First-principles data

HSE06 predicts that As substituting for Sn in Pd7Sn in Fm-3m (1 in 4) has an average DOS within approximately ±0.4 eV of the Fermi level of 0.721 states/eV per atom. PBEsol predicts that a neutral Fe vacancy (V_Fe) (next to 4 Fe, 6 Ni and 2 Pt) in Fe₆PtNi₅ in Cmmm, No. 65 (36 atoms per supercell) has an average DOS within approximately ±0.4 eV of the Fermi level of 0.892 states/eV per atom, a spin polarization near the Fermi level of -30.16 %, a M_tot per cell of 55.1 μB and a largest local magnetic moment (spin contribution) of 2.756 μB. BEEF-vdW gives Pd₆Cu₅Ge in Cmmm, No. 65 an average DOS within approximately ±0.4 eV of the Fermi level of 0.275 states/eV per atom. r²SCAN+D3(BJ) gives NbSe2 in Cm an average DOS within approximately ±0.4 eV of the Fermi level of 0.710 states/eV per atom. vdW-DF-C09 predicts that a neutral Se vacancy (V_Se) (next to 3 Ti) in TiMo₃Se₂Te₆ in P3m1, No. 156 (36 atoms per supercell) (remark: doubtful: a reported test of magnetic order or of stability may not show what is said of it) has an average DOS within approximately ±0.4 eV of the Fermi level of 0.185 states/eV per atom. HSE12s gives Li at the Pd position (Li_Pd) in TiPd₂ in I4/mmm, No. 139 (sublattice concentration 1/18) an average DOS within approximately ±0.4 eV of the Fermi level of 0.429 states/eV per atom. LDA predicts that Mo3ReSe8 in Imm2 has an average DOS within approximately ±0.4 eV of the Fermi level of 0.244 states/eV per atom. optB86b-vdW predicts that Al at the B position (Al_B) in Sc₂Rh₅GaB₂ in P4/mbm, No. 127 (sublattice concentration 1/8) has an average DOS within approximately ±0.4 eV of the Fermi level of 0.320 states/eV per atom. SOGGA predicts that Pd₃In₂Sb in Cmcm, No. 63 has an average DOS within approximately ±0.4 eV of the Fermi level of 0.440 states/eV per atom. HISS gives Al at the Ga position (Al_Ga) (next to 6 Ga, 3 Nb and 3 V) in Nb₃VGa₂C₂ in P3m1, No. 156 (sublattice concentration 1/8) an average DOS within approximately ±0.4 eV of the Fermi level of 0.329 states/eV per atom. r²SCAN+rVV10 gives Ni at the Ag position (Ni_Ag) in PtAgCu₂ in P4/mmm, No. 123 (sublattice concentration 1/8) an average DOS within approximately ±0.4 eV of the Fermi level of 0.435 states/eV per atom. HSEsol predicts that Y₃Si₂ in P4/mbm, No. 127 has an average DOS within approximately ±0.4 eV of the Fermi level of 0.615 states/eV per atom. MS1 gives Mg6InAl in P4/mmm an average DOS within approximately ±0.4 eV of the Fermi level of 0.405 states/eV per atom. r2SCAN gives MgPt₇Sb₂P₂ in C2/m, No. 12 an average DOS within approximately ±0.4 eV of the Fermi level of 0.369 states/eV per atom. HSE06 gives a neutral In vacancy (V_In) (site 1 of 2) in Ni₆In₂SnSb in Pmm2, No. 25 (30 atoms per supercell) an average DOS within approximately ±0.4 eV of the Fermi level of 0.427 states/eV per atom. PBEsol predicts that Fe₄CoAl in P4/mmm, No. 123 has an average DOS within approximately ±0.4 eV of the Fermi level of 1.120 states/eV per atom, a spin polarization near the Fermi level of 20.51 % and a largest local magnetic moment (spin contribution) of 2.411 μB. PBEsol predicts that AlB2-type CrB₂ in P6/mmm, No. 191 has an average DOS within approximately ±0.4 eV of the Fermi level of 0.750 states/eV per atom, a spin polarization near the Fermi level of 43.52 % and a largest local magnetic moment (spin contribution) of 0.551 μB. Measurements on CrB2 (P6/mmm) find an ordered moment of 0.5 μB (hexagonal C32 (AlB2-type), single crystal, for Cr, neutron scattering). rev-vdW-DF2 predicts that a neutral Ba interstitial in BaPtPdIn2 in P4/nmm (30-atom cell) has an average DOS within approximately ±0.4 eV of the Fermi level of 0.525 states/eV per atom. LDA predicts that Pb at the Ge position (Pb_Ge) in Ti₂Ge in I4/mmm, No. 139 (sublattice concentration 1/10) has an average DOS within approximately ±0.4 eV of the Fermi level of 0.983 states/eV per atom. r2SCAN gives a neutral Sn antisite on the Zn site (Sn_Zn) in TiNbZnSn in Pmmm, No. 47 (32 atoms per supercell) an average DOS within approximately ±0.4 eV of the Fermi level of 0.471 states/eV per atom. HSE12s gives In at the Al position (In_Al) (site 3 of 3) in Co₅NiAl₆ in P2/m, No. 10 (sublattice concentration 1/18) an average DOS within approximately ±0.4 eV of the Fermi level of 0.253 states/eV per atom. SG4 predicts that CuHf₂Bi₃ in P4̄m2, No. 115 has an average DOS within approximately ±0.4 eV of the Fermi level of 0.582 states/eV per atom. HSE06 gives La₂Ga₂Sn in P4/mbm, No. 127 an average DOS within approximately ±0.4 eV of the Fermi level of 0.418 states/eV per atom. r²SCAN-L gives Ti₃SiGe₅ in C2, No. 5 an average DOS within approximately ±0.4 eV of the Fermi level of 0.450 states/eV per atom. r2SCAN gives a neutral N interstitial in tetragonal CsO2 in I4/mmm (24-atom cell) an average DOS within approximately ±0.4 eV of the Fermi level of 1.235 states/eV per atom. r2SCAN gives Fe₆CoPd₃Ni₂ in P4mm, No. 99 an average DOS within approximately ±0.4 eV of the Fermi level of 0.662 states/eV per atom, a spin polarization near the Fermi level of -62.20 % and a largest local magnetic moment (spin contribution) of 3.248 μB. BEEF-vdW gives MgRuGa2 in P21/c an average DOS within approximately ±0.4 eV of the Fermi level of 0.417 states/eV per atom. PBEsol predicts that Y₂MnPt₃Si₄ in P4̄m2, No. 115 has an average DOS within approximately ±0.4 eV of the Fermi level of 0.554 states/eV per atom. HSE06 predicts that LiCu2Si in Fm-3m has an average DOS within approximately ±0.4 eV of the Fermi level of 0.183 states/eV per atom. HISS+SOC gives Ti substituting for Sn (site 2 of 2) in NbMoSn2S8 in Pmm2 (1 in 4) an average DOS within approximately ±0.4 eV of the Fermi level of 0.249 states/eV per atom. PBEsol gives MgLaPdSi₂ in I4̄m2, No. 119 an average DOS within approximately ±0.4 eV of the Fermi level of 0.263 states/eV per atom. MS0 gives Nb₃C in Pmmn, No. 59 an average DOS within approximately ±0.4 eV of the Fermi level of 0.526 states/eV per atom.